Within r²SCAN+rVV10, nickel substituting for aluminum (6-fold site) in Y₃Ag₂Al₇ (C2/m, no. 12) (1 in 21) is found to have a density of states within about 0.4 eV of the Fermi level of 0.417 states/eV per atom.

Zr₅Al₂Sn (Fmmm, no. 69) was studied in r²SCAN-L, where its density of states within about 0.4 eV of the Fermi level equals 1.183 states/eV per atom.

Lutetium substituting for calcium in a sheet of CaFAt (1 in 8) was studied in GAM (remark: doubtful: the moment doesn't fit the electron count, so bands are partly filled on this k-mesh), where its net spin moment of the cell equals 0.778 μB and its largest spin moment on one atom equals 0.334 μB.

V₂O₅ (C2/m, no. 12) was studied in r²SCANh, where its theoretical widest gap near the Fermi level equals 3.012 eV and its theoretical gap between filled and empty levels equals 3.012 eV. In experiments on V2O5 (orthorhombic Pmmn), the optical gap is 2.08 eV (powder, 300 K, UV-vis diffuse reflectance).

Mercury substituting for gallium (site 2 of 2) in Ga₆N₃P₂As (C222, no. 21) (8.33% Hg) was studied in MVS, where its net spin moment of the cell equals 0.926 μB and its largest spin moment on one atom equals 0.123 μB.

Within r2SCAN, zinc substituting for gallium in CaRh₂GaGe (I4mm, no. 107) (1 in 5) is found to have a density of states within about 0.4 eV of the Fermi level of 0.396 states/eV per atom.

the RhPd (112̄0) surface (P3m1, no. 156) (9.5 Å film) was studied in rev-vdW-DF2, where its density of states within about 0.2 eV of the Fermi level equals 1.848 states/eV per atom.

Within HSE06, BaCaMn₂O₅ (P4/mmm, no. 123) (remark: not the ground state) is found to have a largest spin moment on one atom of 3.459 μB.

Within PBEsol, the Y₂ZrSb₃ (100) surface (I4/mmm, no. 139) (8.5 Å film) is found to have a surface energy of 1.11 J/m².

Within r²SCANh, Mg₂C (Fm3̄m, no. 225) is found to have a theoretical widest gap near the Fermi level of 1.584 eV and a theoretical gap between filled and empty levels of 1.584 eV.

Within r²SCAN+rVV10, Pd₂Ni₂Zn₃ (R3̄m, no. 166) is found to have a volume of 12.7 Å³ per atom.

Oxygen substituting for phosphorus in LaNiP (P6₃/mmc, no. 194) (1 in 12) was studied in LDA (remark: doubtful: it includes the strain energy of another functional's geometry), where its substitution energy equals -0.05 eV.

Ru₂Co₅ (R3̄m, no. 166) was studied in PET-OMat-S (machine-learned potential), where its elastic constant C44 equals 94.82 GPa, its Poisson's ratio (Hill average) equals 0.280, its longitudinal speed of sound in a polycrystal equals 5.993 km/s, its transverse speed of sound in a polycrystal equals 3.311 km/s and its elastic Debye temperature equals 480.4 K.

the TiTaAlN (112̄0) surface (P6̄m2, no. 187) (4.5 Å film) was studied in HSE12s+SOC (remark: doubtful: it includes the strain energy of another functional's geometry), where its surface energy equals 2.33 J/m².

The neutral silver vacancy (site 2 of 2) in Ag₃Sn (I4/mmm, no. 139) (32-atom cell) was studied in r2SCAN, where its mean outward shift of the defect site's first shell of neighbours equals -0.038 Å and its largest shift of a host atom equals 0.090 Å.

Hf substituting for Sc (14-fold site) in Sc3VRu4 (P4/mmm) (1 in 12) was studied in r2SCAN, where its substitution energy equals -0.56 eV.